Simulation summary

Within SevenNet-l3i5 (machine-learned potential), Au2Ag2SnSb (I4mm) is found to have an E<sub>form</sub> of -0.08 eV/atom.
TiReSn<sub>2</sub>S<sub>8</sub> (C2/m) was studied in GGA-PBEsol, where its density of states within about 0.4 eV of the Fermi energy equals 0.468 states/eV per atom, its polycrystalline shear modulus in the Voigt-Reuss-Hill approximation equals 22.19 GPa, its E<sub>VRH</sub> equals 55.42 GPa, its Voigt-Reuss-Hill Poisson ratio ν<sub>VRH</sub> equals 0.249, its speed of sound (longitudinal, polycrystalline) equals 3.769 km s⁻¹ and its polycrystalline transverse sound velocity equals 2.179 km s⁻¹.
Rb<sub>2</sub>Cu<sub>2</sub>HfS<sub>4</sub> (C222) (-1.5% strain applied along the [001] axis) was studied in HSEsol, where its calculated smallest valence-to-conduction band gap at the same k-point equals 3.424 eV, its energy difference ΔE with respect to the unstrained lattice equals 1.229 meV per atom and its uniaxial stress (+ tensile, − compressive) equals -1.110 GPa.
Na4OBrI (I4mm, no. 107) was studied in GGA-PBEsol, where its E<sub>form</sub> equals -1.43 eV/atom.
Within PET-OMat-S (machine-learned potential), BaSrSi (F-43m) is found to have a cell volume per atom of 40.1 Å3/atom.
HfZrCu (P4/nmm) was studied in GGA-PBEsol, where its cell volume per atom equals 18.4 Å3/atom.
Ge<sub>7</sub>C (Amm2) (ε<sub>biax</sub> = -0.8% in the (001) plane) was studied in PET-MAD-S 1.6 (machine-learned potential), where its energy difference ΔE with respect to the unstrained lattice equals 1.071 meV per atom and its average in-plane stress (tensile positive) equals -1.096 GPa.
Within GGA-PBEsol, TaGe<sub>2</sub> (P4/nmm) is found to have a phonon-limited basal-plane resistivity at 300 K of 18.90 μΩ cm, a phonon contribution to the c-axis resistivity at 300 K of 63.96 μΩ cm, a λ of 0.372 and a mean free path l<sub>e</sub> of conduction electrons at 300 K of 6.931 nm. Experimentally, TaGe2 (P6222) has a resistivity of 70.5 μΩ cm (298 K).
Within r2SCAN+D3(BJ), chalcopyrite LiInTe<sub>2</sub> is found to have a softest optical mode frequency at q = 0 (negative if unstable) of 44.39 cm⁻¹, an average electronic part of the relative permittivity of 6.445 and an isotropically averaged refractive index n(λ → ∞) of 2.539.
Within r²SCAN, Ag<sub>2</sub>HgGeSSe<sub>3</sub> (Cm) (ε<sub>biax</sub> = -0.5% in the (001) plane) is found to have an a-axis length of 8.200 Å, a cell parameter along the b axis of 8.259 Å, a c-axis lattice parameter of 7.259 Å, a mass density of 6.171 g/cm³, an average distance from each atom to its closest neighbor of 2.409 Å and a minimum first-shell coordination distance d<sub>min</sub> of Ag of 2.493 Å.
Within GGA-PBEsol, In<sub>2</sub>GaAl<sub>3</sub>P<sub>6</sub> (P3m1) is found to have an electron effective mass m* of 0.16 m_e.
Within GGA-PBEsol, MgLaPd2 (P4/mmm) is found to have an incompressibility of 85 GPa.
SrOs<sub>2</sub>O<sub>6</sub> (P-31m) (ε<sub>biax</sub> = +1.5% in the (0001) plane) was studied in GGA-PBEsol, where its cell volume per atom equals 13.9 Å3/atom.
NbWSi<sub>2</sub>C<sub>4</sub> (P3m1) was studied in GGA-PBEsol, where its softest optical mode frequency at q = 0 (negative if unstable) equals 79.58 cm⁻¹.
Within vdW-DF, Ruddlesden-Popper Ba<sub>2</sub>ZrO<sub>4</sub> (I4/mmm) is found to have a cell volume per atom of 17.9 Å3/atom. In the lab, Ba2ZrO4 (I4/mmm) shows a volume of 17.16 Å³/atom (diffraction).
Within HISS, YSc<sub>3</sub> (P6<sub>3</sub>/mmc) is found to have a calculated band-gap energy of 0.00 eV.
Within optPBE-vdW, WAlS<sub>4</sub> (Cmmm) is found to have an E<sub>form</sub> of -0.72 eV/atom.
Within r²SCAN, ZnTiN<sub>2</sub> (I-42d) is found to have a hole effective mass (harmonic mean over directions) of 0.958 m_e.
Within r²SCAN, LaPt<sub>3</sub>Cu<sub>2</sub> (P6/mmm) is found to have an E<sub>form</sub> of -0.75 eV/atom.
BaSrAl<sub>4</sub>O<sub>8</sub> (P-31m) was studied in HSE, where its calculated band-gap energy equals 6.21 eV.
Within HSE, Pt<sub>5</sub>CdP (P4/mmm) (remark: without LO-TO splitting) is found to have a highest-frequency Γ mode without LO–TO splitting of 329 cm⁻¹.
Be<sub>3</sub>ZnSe<sub>4</sub> (P-43m) (ε<sub>biax</sub> = +1.5% in the (110) plane) was studied in r²SCAN, where its cell volume per atom equals 19.0 Å3/atom.
Within r2SCAN+rVV10, ScGeSe3 (Cmc21) (+0.5% biaxial strain in the (010) plane) is found to have a density of states within about 0.2 eV of the Fermi energy of 0.236 states/eV per atom, an energy difference ΔE with respect to the unstrained lattice of 0.419 meV per atom and an average in-plane stress (tensile positive) of 0.587 GPa.
Hf<sub>3</sub>Si<sub>5</sub> (P-62m) was studied in MACE-MPA-0 (machine-learned potential), where its incompressibility equals 132 GPa.